When Sb substituting for S (site 1 of 3) in In2S3 (I41/amd) (1 in 24) is calculated with HSE (remark: doubtful: it includes the strain energy of another functional's geometry), the substitutional energy is 2.84 eV.

When a (110)-oriented surface of disilicon carbide (Si₂C) (P2/m) (7.7 Å film) is calculated with GGA-PBEsol, the DOS near E_F (about ±0.2 eV) is 0.191 states/eV per atom.

We ran GAM on an Ag substitutional on Mg (site 2 of 5) in SnInMg₁₄ (P4/mmm) (1 in 28) and found that its DOS near E_F (about ±0.4 eV) is 0.391 states/eV per atom.

When the (110) surface of Cu4Si (I4/m) (11.9 Å film) is calculated with r²SCAN, the DOS near E_F (about ±0.2 eV) is 0.285 states/eV per atom.

When a Mo substitutional on Al in alumina (Al₂O₃) (Pbcn) (12.5% Mo) is calculated with PBEsol+SOC, the net magnetic moment of the simulation cell (spin only) is 2.994 μ_B and the maximum magnitude of the site-projected orbital moment is 0.061 μ_B.

When a neutral P-site vacancy (next to 3 B and 1 Ga) in Ga₂BP₃ (P3m1) (24-atom cell) is calculated with r²SCAN, the average nearest-neighbor outward relaxation at the defect site is 0.698 Å and the maximum displacement of a host atom from its unrelaxed position is 0.954 Å.

We ran r2SCANh on a Ga substitutional on Pt in PtRb₃H₅ (P4/mbm) (1 in 4) and found that its calculated width of the largest electronic gap close to E_F is 3.003 eV, its calculated ε(lowest unoccupied) − ε(highest occupied) is 0.459 eV, its net magnetic moment of the simulation cell (spin only) is 1 μ_B and its maximum site-projected spin moment is 0.042 μ_B.

We ran LDA on Heusler AlCo₂Ti (Fm3̄m) and found that its DOS near E_F (about ±0.2 eV) is 0.696 states/eV per atom, its average electron speed at the Fermi level is 2.610 10⁵ m/s, its spin polarization around the Fermi energy is 27.99 % and its maximum site-projected spin moment is 0.440 μ_B. In the lab, it shows an ordered moment of 0.35 μB (for Co).

We ran SevenNet-l3i5 (machine-learned potential) on MoTaZr₂C₄ (R3m) and found that its second-order elastic constant C44 is 172.9 GPa, its ν (Hill average) is 0.279, its v_L (polycrystal) is 7.229 km s⁻¹, its S-wave velocity of the polycrystalline material is 4.003 km s⁻¹ and its Debye temperature from elastic constants is 580.9 K.

When CrSc₂H₆ (Fm3̄m) is calculated with HLE16, the average electron effective mass is 0.71 mₑ.

When a neutral Sb-site vacancy (site 1 of 3) in Ni₃PtSr₂Sb₄ (P4̄m2) (30-atom cell) is calculated with HSE, the DOS near E_F (about ±0.4 eV) is 0.418 states/eV per atom.

We ran HSE on Ge substituting for Al in AgAlO2 (Pna21) (1 in 8) and found that its calculated width of the largest electronic gap close to E_F is 2.028 eV and its calculated ε(lowest unoccupied) − ε(highest occupied) is 0.000 eV. When undoped AgAlO2 (orthorhombic β, Pna21) is measured, the band gap is 2.95 eV.

When In7GaTe2Se6 (Pm) is calculated with rVV10, the calculated ε(lowest unoccupied) − ε(highest occupied) is 0.048 eV.

We ran GGA-PBEsol on wurtzite cadmium oxide (P6₃mc) and found that its Voigt–Reuss–Hill shear modulus is 16.11 GPa, its Hill-averaged Young's modulus is 45.91 GPa, its second-order elastic constant C11 is 137.5 GPa, its second-order elastic constant C12 is 105.2 GPa, its second-order elastic constant C13 is 91.23 GPa and its second-order elastic constant C33 is 101.6 GPa.

We ran GGA-PBEsol on a (100)-oriented surface of Cs₃H₂F (I4/mmm) (10.8 Å film) and found that its ionization potential is 2.75 eV.

When LiNaTe (Pnma) is calculated with vdW-DF2 (remark: doubtful: it includes the strain energy of another functional's geometry), the heat of formation is -1.10 eV atom⁻¹.

When a sheet of N₂SI₂ (P2₁/c) (1 layer) is calculated with rev-vdW-DF2, the ionization potential is 5.60 eV.

When a Mo substitutional on Ga in rhombohedral lanthanum gallate (R3̄c) (1 in 8) is calculated with GGA-PBEsol, the net magnetic moment of the simulation cell (spin only) is 3 μ_B and the maximum site-projected spin moment is 1.614 μ_B.

When AuBaSbTe₃ (P2₁/m) is calculated with r²SCAN, the min. internuclear distance is 2.881 Å.

When a sheet of In₂SSe₂ (C2/m) (2 layers) is calculated with LDA (remark: doubtful), the m_h* (harmonic average over directions) is 0.265 mₑ.

We ran HSE on a (001)-oriented surface of TiBaS₄ (C2/c) (5.6 Å film) and found that its average distance from each atom to its closest neighbor is 2.300 Å, its separation of the film's two opposite outermost atomic planes is 4.604 Å and its min. internuclear distance is 2.080 Å.

We ran HSE on a neutral Al-on-Cu antisite (next to 3 Al, 1 Co, 3 Cu and 4 Hf) in Hf2CoCu3Al2 (P3m1) (32-atom cell) and found that its DOS near E_F (about ±0.4 eV) is 0.313 states/eV per atom.

When the (010) surface of Mg6S5Se (C2/m) (5.5 Å film) is calculated with HSE, the calculated VBM–CBM gap is 1.55 eV.

We ran GGA-PBEsol on Co substituting for Ru (site 1 of 2) in 9R-BaRuO3 (R-3m) (11.1% Co) and found that its DOS near E_F (about ±0.4 eV) is 0.587 states/eV per atom.

When the (100) surface of In2GaAl2As5 (C2) (18.5 Å film) is calculated with r2SCAN+rVV10 (remark: doubtful: it includes the strain energy of another functional's geometry), the surface formation energy is 1.15 J m⁻².

We ran GAM on a (110)-oriented surface of Tl₃Na₂Br₅ (C2/m) (8.4 Å film) and found that its CBM depth below vacuum is 2.54 eV.

We ran LDA on alpha-technetium trichloride (remark: doubtful: it includes the strain energy of another functional's geometry) and found that its heat of formation is -0.95 eV atom⁻¹.

We ran HSE on a neutral C-site vacancy (site 4 of 8) in TiSi₇C₈ (Cm) (32-atom cell, from the pure elements) (remark: doubtful: it includes the strain energy of another functional's geometry) and found that its energy of formation is 4.49 eV.

When a Ba substitutional on Cs in PtCs₂F₄Cl₂ (I4/mmm) (1 in 8) is calculated with TASK, the calculated width of the largest electronic gap close to E_F is 2.179 eV and the calculated ε(lowest unoccupied) − ε(highest occupied) is 0.000 eV.

When Cs2Cu2Cd2Se3S (Cm) is calculated with r2SCAN+rVV10, the cell volume per atom is 28.2 Å³/atom.

We ran GGA-PBEsol on an I substitutional on S (site 2 of 3) in Cd₆S₅Se (C222) (1 in 10) and found that its calculated width of the largest electronic gap close to E_F is 0.847 eV and its calculated ε(lowest unoccupied) − ε(highest occupied) is 0.000 eV.

We ran GGA-PBEsol on Fe2Co3Pt2 (C2/m) and found that its heat of formation is -0.05 eV atom⁻¹.